## Sc$_{4}$AsSbPBi (space group P2/m, #10)
SCAN+rVV10 results
calculated E$_{g}$: 0.00 eV

## Ni$_{2}$Co$_{3}$Pd (space group P$\bar{6}$m2, #187), -1% equibiaxial strain in (11$\bar{2}$0)
PBEsol results
calculated E$_{g}$: 0.00 eV

## GaSbNP (space group P3m1, #156)
AM05 results
calculated E$_{g}$: 0.00 eV

## GaAl2N3 (space group Imm2), -2% biaxial strain in the (001) plane
DD-r2SCANH results
calculated E$_{g}$: 5.12 eV
experiment: GaAl2N3 (alloy, P63mc): band gap 4.87 eV (film, optical transmittance and reflectance)

## ordered Hg$_{0.5}$Zn$_{0.5}$S (space group Pmn2$_{1}$, #31)
r2SCAN+SOC results
calculated E$_{g}$: 0.88 eV

## Ag3PS2Te2 (space group C2)
HSE06 results
calculated E$_{g}$: 1.52 eV

## ordered Ga$_{0.25}$Al$_{0.75}$As$_{0.5}$Sb$_{0.5}$ (space group P3m1, #156), +2.25% shear, axes [0001] and [11$\bar{2}$0]
HSE06 results
calculated E$_{g}$: 0.41 eV

## ordered PbS$_{0.25}$Se$_{0.25}$Te$_{0.5}$ (space group Pm, #6)
HLE17 results
calculated E$_{g}$: 1.10 eV

## 2H-YCuO2 (space group P63/mmc), +2.4% shear strain between [11-20] and [1-100]
AM05 results
calculated E$_{g}$: 2.67 eV
experiment: unstrained YCuO2 (phase not stated): optical gap 3.5 eV

## LaTaGe (space group P4/nmm, #129)
HSE06 results
calculated E$_{g}$: 0.00 eV

## Cs4Cu3AgPo4 (space group I-42m)
HSE06 results
calculated E$_{g}$: 0.98 eV

## LaCuZn$_{2}$ (space group R3m, #160), in the LaPtZn$_{2}$ lattice
PBEsol results
calculated E$_{g}$: 0.00 eV

## CuHg$_{2}$BS$_{4}$ (space group I$\bar{4}$, #82), +1.5% [100] uniaxial strain
HSE06 results
calculated E$_{g}$: 1.25 eV

## CaGa$_{2}$P$_{2}$O$_{7}$ (space group R32, #155), in the CaGa$_{2}$As$_{2}$O$_{7}$ lattice
evGW0@r2SCAN results
calculated E$_{g}$: 6.01 eV

## TiPtRhZn (space group I$\bar{4}$m2, #119), in the TiPtNiZn lattice
vdW-DF results
calculated E$_{g}$: 0.00 eV

## InHgBi$_{2}$As$_{2}$ (space group Pm, #6)
HSE06 results
calculated E$_{g}$: 0.00 eV

## ordered Sr$_{0.5}$Ca$_{0.5}$O (space group P4/mmm, #123), 2 GPa
HSE06 results
calculated E$_{g}$: 4.92 eV

## ordered In$_{0.75}$Al$_{0.25}$P (space group P$\bar{4}$m2, #115)
r²SCAN results
calculated E$_{g}$: 1.56 eV
experiment: In0.75Al0.25P (alloy, P63mc): band gap 2.05 eV (nanostructure, 300 K, cathodoluminescence)

## MgPdCuGa (space group F$\bar{4}$3m, #216)
HSE12s results
calculated E$_{g}$: 0.00 eV

## HgHfCl$_{6}$ (space group R$\bar{3}$, #148)
r2SCAN0 results
calculated E$_{g}$: 4.46 eV

## magnesium aluminium oxide spinel, +2% [110] uniaxial strain
HSE06 results
calculated E$_{g}$: 7.01 eV

## LiCuO (space group I4/mmm, #139)
HSE06 results
calculated E$_{g}$: 2.29 eV

## Cu$_{2}$CdGeSeTe$_{3}$ (space group Cm, #8), (001) in-plane biaxial strain of +1.5%, no out-of-plane cell relaxation
HSE03+SOC results
calculated E$_{g}$: 0.29 eV

## Zr2Ti2GeSi (space group P4mm), +2% biaxial strain in the (001) plane
AM05 results
calculated E$_{g}$: 0.00 eV